First-principles data

formula  space group  system  method  remark  result  experimental value
rhombohedral Ca6ZnCoTi2O12  R32  -  LDA  -  net magnetic moment μ 0.14 Bohr magnetons per atom  -
hexagonal Co3Zn2O8  P6_3mc  (0001)-plane biaxial strain: +1%  HSE03  -  computed electronic band gap 1.53 eV  -
rhombohedral Zr2Nb2CrC5  R-3m  -  GGA-PBEsol  doubtful  mean density of states in a window of roughly ±0.2 eV centred on EF 0.614 states/eV per atom  -
TiCrO3  R32  +3% biaxial strain in the (0001) plane  GGA-PBE  -  net magnetic moment μ 0.40 Bohr magnetons per atom  -
WTiO4  Pmn21  -  LAK  -  mean density of states in a window of roughly ±0.4 eV centred on EF 0.421 states/eV per atom  -
hexagonal AgCuAl2  P-6m2  -  PET-MAD-S 1.6 (machine-learned potential)  -  lowest q = 0 optical phonon frequency ν_opt (minus sign if imaginary) 67.45 cm⁻¹  -
wurtzite InSb  -  -  GGA-PBE  -  theoretical density 5.444 g/cm^3; average nearest-neighbour interatomic distance 2.859 Å; unit cell dimension a 4.661 Å; c lattice constant 7.670 Å; In-site bond length averaged over the 4 nearest neighbours 2.862 Å  InSb (P63mc): a = 4.571, c = 7.522 Å (nanostructure, X-ray diffraction); InSb (phase not stated): density = 5.79 g/cm³ (single crystal, 4 K)
monoclinic RuPdNi2Ge4  Pm  (001)-plane biaxial strain: +1.5%  LDA  -  mean density of states in a window of roughly ±0.2 eV centred on EF 0.393 states/eV per atom  -
hexagonal NbInS2  P-6m2  -  MACE-MPA-0 (machine-learned potential)  without LO-TO splitting  maximum zone-center phonon frequency (no LO-TO splitting) 381 cm⁻¹  -
hexagonal CaAgGe  P-62m  +1.5% biaxial strain parallel to (0001), zero out-of-plane strain  rSCAN  -  computed electronic band gap 0.00 eV  -
ScVBr6  P-31m  -  LDA  -  mean density of states in a window of roughly ±0.2 eV centred on EF 0.777 states/eV per atom; spin polarization ratio near the Fermi energy 100 %; largest atomic spin magnetic moment 1.758 μB  -
tetragonal Sn2SeS  P4/mmm  -  GGA-PBEsol  -  atomic volume 25.0 Å^3/atom  -
tetragonal NaYAsBr  P4/mmm  -3% biaxial strain parallel to (001), zero out-of-plane strain  LDA  -  computed electronic band gap 0.00 eV  -
MgScGaO4  R3m  +1.5% uniaxial strain along [0001]  GGA-PBE  -  atomic volume 11.6 Å^3/atom  -
rhombohedral BiAlO3  R3m  (0001)-plane biaxial strain: +3%  PBE+D3(BJ)  -  hole effective mass mh* harmonically averaged over directions 1.413 m_0; elastic strain energy 20.86 meV atom⁻¹; mean in-plane stress σ∥ (positive = tensile) 9.726 GPa  -
CuInTe2  C2/m  +1% biaxial strain in the (100) plane  RPBE  -  computed electronic band gap 0.00 eV  unstrained CuInTe2 (I-42d): band gap = 0.95 eV